Simulation summary

| Compound | Space group | System | Theory | Volume [Å³ per atom] | measured |
|---|---|---|---|---|---|
| HfSiC2 | P3m1 | - | r2SCAN meta-GGA | 13.0 | - |
| lead zirconium oxide (Pb3Zr2O7) | I4/mmm, #139 | - | r2SCAN meta-GGA | 15.1 | - |
| BaSrBi | Imm2 | -3.6% biaxial strain in the (100) plane | AM05 | 39.1 | - |
| ordered SbTe0.5Se0.5 | P3m1, #156 | - | optB88-vdW | 31.8 | - |
| TlAlPAs | P3m1, #156 | - | DFT-LDA | 24.1 | - |
| 2H ε-GaSe | - | - | PET-MAD-S 1.6+D3(BJ) (machine-learned potential) | 24.4 | volume 24.14 Å³/atom (diffraction) |
| LiAu2 | P-3m1 | - | r2SCAN meta-GGA | 16.1 | - |
| Li2RhGa | F-43m | - | DFT (PBEsol) | 12.9 | volume 13.72 Å³/atom (diffraction) |
| SnSiGe2 | P-4m2 | - | LAK | 26.1 | - |
| B1 NbC | - | at 10 GPa | DFT (PBEsol) | 10.7 | NbC (Fm-3m) at ambient pressure: volume 11.16 Å³/atom (diffraction) |
| chalcopyrite CuGaSe2 | I-42d | +1.5% biaxial strain in the (001) plane | r²SCAN+D4 | 21.8 | unstrained CuGaSe2 (I-42d): volume 21.76 Å³/atom (293 K, diffraction) |
| calcium gold aluminum oxide (Ca2AuAlO4) | P4/mmm, #123 | - | RPBE | 13.9 | - |
| wurtzite InN | - | - | SevenNet-l3i5 (machine-learned potential) | 16.1 | volume 15.39 Å³/atom (diffraction) |
| HfGe2SiO8 | C222, #21 | - | DFT (PBE) | 11.1 | - |
| CuCoAl intermetallic | Pmmm, #47 | - | DFT (PBE) | 14.3 | - |
| InGa3P3As | Cm | - | DFT-LDA | 21.6 | - |
| CrCoSn2 | P2/m | - | MACE-MPA-0 (machine-learned potential) | 18.2 | - |
| Zr2CS MAX phase | P63/mmc, #194 | - | DFT (PBEsol) | 15.0 | volume 15.12 Å³/atom (diffraction) |
| B4NAs3 | Pmm2, #25 | - | DFT (PBEsol) | 11.5 | - |
| chalcopyrite CuAlSe2 | - | - | PET-OMAD-S (machine-learned potential) | 21.3 | volume 21.54 Å³/atom (diffraction) |
| ordered Ge0.25Si0.75O2 | C2/m, #12 | +0.75% biaxial strain in the (010) plane | PET-MAD-S 1.6 (machine-learned potential) | 8.2 | - |
| Lu2Ge2O5 | P-3m1, #164 | at 3 GPa | r2SCAN meta-GGA | 13.6 | - |
| Ru5NiGe3Si3 | Imm2 | +0.8% uniaxial strain along [010] | DFT (PBEsol) | 12.8 | - |
| molybdenum rhenium sulfide (MoReS4) | Cm, #8 | -1.2% uniaxial strain along [010] | PBE+D3(BJ) | 17.0 | - |
| MgMo4Al | C2/m | -1.2% biaxial strain in the (001) plane | DFT (PBEsol) | 15.7 | - |
| calcite CaCO3 | R-3c | - | MACE-MPA-0 (machine-learned potential) | 12.6 | volume 12.20 Å³/atom (diffraction) |
| CoNiGeSi | Pm, #6 | +1% uniaxial strain along [001] | MACE-MPA-0 (machine-learned potential) | 12.7 | - |
| Ba2Co2In intermetallic | C2, #5 | - | DFT (PBE) | 26.8 | - |
| HgGaO2 | Cmmm | - | SevenNet-l3i5 (machine-learned potential) | 18.5 | - |
| Li2MnSiO4 | Fmm2, #42 | -1% biaxial strain in the (100) plane | DFT (PBEsol) | 10.2 | unstrained Li2MnSiO4 (Pmn21): volume 10.52 Å³/atom (295 K, diffraction) |
| Ag3PO4 | C2/c, #15 | - | PET-OMat-S (machine-learned potential) | 14.5 | Ag3PO4 (P-43n): volume 13.68 Å³/atom (diffraction) |
| scandium ruthenium carbide (Sc3RuC4) | Immm, #71 | -1% biaxial strain in the (001) plane | DFT (PBEsol) | 11.1 | unstrained Sc3RuC4 (Immm): volume 11.51 Å³/atom (293 K, diffraction) |